NaLiI6O16 in P-4, at 10 GPa by HSE06+D3(BJ) → calculated band gap 3.8 eV
elpasolite Rb2NaInF6 by rSCAN → calculated band gap 6.4 eV
MnO in P42/mmc by DFT (r2SCAN) (remark: not the ground state) → calculated band gap 0.0 eV; vs measured: MnO (Fm-3m): band gap = 3.6 eV
TiWNa2S4 in P3m1, at 1 GPa by DFT-PBEsol → calculated band gap 0.0 eV
SiC in P3m1, at 1.5 GPa by HSE06@PBE → calculated band gap 2.7 eV; vs measured: SiC (4H, P63mc) at ambient pressure: band gap = 3.26 eV (indirect)
MgO2 in R-3m, +5.4% shear strain between [1-100] and [0001] by DFT-PBEsol → calculated band gap 2.4 eV; vs measured: MgO2 (Pa-3): optical gap = 4.41 eV (nanostructure, UV-Vis absorption)
ScInO3 in P63/mmc, on the lattice of ScGaO3 by DFT (LDA) → calculated band gap 2.7 eV
Hg4SSeTe2 in Pm, on the lattice of Cd4SSeTe2 by DFT-PBEsol → calculated band gap 0.0 eV
Ti7CN6 in R-3m by DFT (r2SCAN) → calculated band gap 0.0 eV
ZnSiN2 in R3m, at 6 GPa by HSE06@PBE → calculated band gap 2.4 eV
AlN in F-43m, +1% biaxial strain in the (111) plane by vdW-DF-C09 → calculated band gap 3.2 eV; vs measured: unstrained AlN (zincblende, F-43m): band gap = 5.34 eV
Pb3STe2 in I4/mmm, I4mm order by optB86b-vdW → calculated band gap 0.2 eV
NaTlZn2F6 in Pmm2, at 2.5 GPa by HSE06@PBE → calculated band gap 5.1 eV
Ti4AlSi3 in Pm, -2.4% biaxial strain in the (010) plane, other dimensions held by LAK → calculated band gap 0.0 eV
ZrTe5, sheet, +0.8% biaxial strain in its plane by DFT (r2SCAN) → calculated band gap 0.0 eV
Y2Ni2BiSb in R3m by GW (G0W0 from PBE) → calculated band gap 0.7 eV
HfO2 in P42/nmc, +4.5% shear strain between [001] and [100] by GW (G0W0 from PBE) → calculated band gap 6.4 eV; vs measured: unstrained HfO2 (phase not stated): band gap = 6.0 eV
MgZnO2 in Pmn21, +0.5% biaxial strain in the (001) plane by DFT-PBEsol → calculated band gap 1.7 eV; vs measured: Mg0.5Zn0.5O (alloy): band gap = 4.5 eV (film)
Cd2SSe in P-4m2, +1.5% biaxial strain in the (001) plane by PBE0@PBE → calculated band gap 2.3 eV
BaPbPI in Pmm2 by TPSS → calculated band gap 0.2 eV
WMoTe4 in P-3m1 by DFT-PBE → calculated band gap 0.7 eV
LiSbTe2 in R-3m by PBE0@PBE → calculated band gap 1.6 eV
GaAl2As2P in Cm, +3.6% uniaxial strain along [100] by HSE06@PBE → calculated band gap 1.9 eV
pyrite-type PdS2 in Pa-3 by PBE+D2 → calculated band gap 0.0 eV; vs measured: PdS2 (Pbca): band gap = 0.7 eV
Ni5Zn2Al3 in P4/mmm, +2% biaxial strain in the (100) plane, other dimensions held by WC → calculated band gap 0.0 eV
HfGeTi2S8 in Pmm2 by HSEsol → calculated band gap 0.9 eV
In2BAlN4 in I-4, +1% biaxial strain in the (001) plane by PBE+D4 → calculated band gap 1.4 eV
Hg4Se3S in P-43m, +2.4% biaxial strain in the (001) plane, other dimensions held by PBE+D3(BJ) → calculated band gap 0.0 eV
In2Ga3AlN6 in P3m1, +1.6% biaxial strain in the (11-20) plane by HSE06@PBE → calculated band gap 1.3 eV
ScInSe3 in P3m1 by PBE0 → calculated band gap 2.5 eV
Pb2HfTiO6 in Pmm2, +1% biaxial strain in the (100) plane by DFT-PBEsol → calculated band gap 2.3 eV
nitratine (NaNO3) in R-3c, -2.4% biaxial strain in the (0001) plane by PBE+D3 → calculated band gap 2.9 eV